- TiRe3S4Se4 (P3m1): r²SCAN+D3(BJ) E$_f$ -0.54 eV/atom
- triclinic copper tungstate, +2.4% biaxial strain in the (001) plane, other dimensions held: r2SCAN DOS near E$_F$ (about ±0.4 eV) 0.368 states/eV per atom, energy relative to the unstrained structure 12.22 meV atom⁻¹, half-trace of the in-plane stress tensor (compression negative) 7.302 GPa
- C$_7$H$_{10}$NO$_5$P (No. 2): r²SCAN+D3(BJ)-ATM (remark: doubtful) hole effective mass (harmonic mean over directions) 2.783 m_e
- Hf$_3$Zr$_2$TaN$_6$ (No. 156): r2SCAN bulk modulus 282 GPa
- HfFeAl$_5$ (No. 123), at 10 GPa: SCAN DOS near E$_F$ (about ±0.2 eV) 0.358 states/eV per atom
- In$_4$AlPAs$_4$ (No. 8), +1% biaxial strain in the (001) plane: SevenNet-l3i5+D3(BJ) (machine-learned potential) cell volume per atom 27.0 Å³ per atom
- CsCdAlP$_2$ (No. 12): r2SCAN cell volume per atom 28.4 Å³ per atom
- PdNiSn$_4$ (No. 123): SevenNet-l3i5 (machine-learned potential) bulk modulus 74 GPa
- Ga$_3$Al$_4$As$_6$Sb (No. 44): PET-MAD-S 1.6 (machine-learned potential) E$_f$ -0.49 eV/atom
- ZrTaPt8 (Cmmm): MACE-MPA-0 (machine-learned potential) VRH shear modulus G 56.55 GPa, E$_{Hill}$ 156.2 GPa, VRH Poisson's ratio 0.381, polycrystalline longitudinal sound velocity 3.970 km s⁻¹, S-wave velocity of the polycrystalline material 1.742 km s⁻¹, θ$_D$ from the mean sound velocity 230.8 K
- W4Ru3Ir (Fmm2): AM05 DOS near E$_F$ (about ±0.2 eV) 0.975 states/eV per atom
- sodium bismuth sulfide (No. 160): HSE06 computed band-gap energy 1.88 eV; vs experiment: NaBiS2 (alloy, Fm-3m): band gap 1.4 eV (nanostructure, optical absorption)